PbTe2 (lead telluride) (I4/mcm, tetragonal); WC (remark: doubtful: it includes the strain energy of another functional's geometry); formation energy: -0.19 eV/atom
AgInTe2 (Amm2); SevenNet-l3i5 (machine-learned potential); formation energy: -0.25 eV/atom [experiment: AgInTe2 (I-42d): formation enthalpy -115.1 kJ/mol (powder, 298 K, solid-state EMF at 420-489 K)]
SrPdCl6 (strontium palladium chloride) (R-3m, rhombohedral); rev-vdW-DF2; formation energy: -1.30 eV/atom
In2B2NAs3 (Amm2, orthorhombic); HSE06 hybrid DFT (remark: doubtful: it relaxed to a cell whose proportions differ from the given one's by over 8%); formation energy: 0.27 eV/atom